| Crystal | Space group | Functional | Remark | Transverse speed of sound in a polycrystal [km/s] | Elastic Debye temperature [K] | lab value |
|---|---|---|---|---|---|---|
| GeSi7C8 | P3m1 | PBE | - | 7.139 | 1061 | - |
| ScGaAlN3 | Imm2 | PBE | - | 4.886 | 750.4 | - |
| Al | Fm-3m | LDA | - | 3.296 | 438.1 | transverse speed of sound = 3.04 km/s (polycrystal, 295 K), Debye temperature = 420 K (approximate value) |
| Tl2AuCuO2 | C2/m | PBE+U+D4 | doubtful: it relaxed to a cell whose proportions differ from the given one's by over 8% | 0.777 | 94.17 | - |
| SnSi4C5 | I-4m2 | GFN1-xTB (tight binding) | - | 5.372 | 782.8 | - |
| open-framework Si (Si24) | - | PBE | - | 4.738 | 558.7 | Si (Fd-3m): transverse speed of sound = 5.5 km/s, Debye temperature = 649 K (0 K, from elastic constants) |
| LiGaSe2 | Ima2 | SevenNet-l3i5 (machine-learned potential) | - | 1.812 | 209.3 | - |
| wurtzite InP | - | PBEsol | - | 2.588 | 292.6 | InP (F-43m): Debye temperature = 321 K; InP (zincblende, F-43m): transverse speed of sound = 3.1 km/s (300 K) |
| rock-salt InN | Fm-3m | rev-vdW-DF2 | - | 3.443 | 486.2 | InN (wurtzite, P63mc): Debye temperature = 660 K (calorimetric, calorimetry) |
| In2AlP2As | P3m1 | PBE+D4 | - | 2.779 | 316.4 | - |
| zinc-blende GeC | F-43m | PET-MAD-S 1.6+D3(BJ) (machine-learned potential) | - | 5.064 | 729.0 | - |
| AgCu7O4 | R-3m | PBEsol | doubtful | 0.845 | 121.8 | - |
| B1 ZrN | - | PBEsol | - | 4.644 | 674.4 | Debye temperature = 515 K (calorimetric) |
| InAl2As3 | P3m1 | PBE | - | 2.845 | 319.2 | - |
| TiSi | Cmmm | r2SCAN | - | 3.568 | 489.0 | - |
| CuTe | Fm-3m | rev-vdW-DF2 | - | 1.743 | 213.8 | - |
| Al2AsBi | P3m1 | PBE | doubtful: the k-mesh, or the interpolation on it, may be too coarse | 2.182 | 238.6 | - |
| InBSb2 | R3m | LDA | - | 1.963 | 223.7 | - |
| ZrTaAlC | P-6m2 | MACE-MPA-0 (machine-learned potential) | - | 3.286 | 434.2 | - |
| ZrZn3 | Fm-3m | PBE | - | 2.000 | 263.7 | - |
| Al4P3As | I-42m | PBEsol | - | 4.026 | 483.4 | - |
| Si5C4Ge | I-4 | PBE | - | 6.268 | 891.8 | - |
| alpha-PbO2-type GeO2 | Pbcn | PBE | - | 4.480 | 695.4 | GeO2 (amorphous): transverse speed of sound = 2.21 km/s (290 K), Debye temperature = 307 K (from elastic constants, sound velocities) |
| AgCuAl2 | Pmm2 | PBE | - | 2.390 | 321.6 | - |
| SrSc2TiO6 | Imm2 | PBEsol | - | 3.425 | 496.1 | - |
| Ba2FeNbO6 | Fm-3m | PBEsol | - | 2.994 | 423.7 | - |
| CSi9 | I-4 | PBEsol | - | 5.372 | 681.3 | - |
| Zn3SeTe2 | Imm2 | LDA | - | 2.057 | 231.3 | - |
| ZnIn2Se4 | Aem2 | SevenNet-0+D3(BJ) (machine-learned potential) | - | 1.666 | 185.5 | - |
| SnSiC2 | P3m1 | LDA | - | 4.902 | 692.4 | - |
| Ga2Al2SbAs3 | P-4m2 | PBEsol | - | 2.841 | 324.4 | - |
| wurtzite AlP | P63mc | LDA | - | 4.454 | 543.6 | AlP (F-43m): Debye temperature = 687 K (300 K) |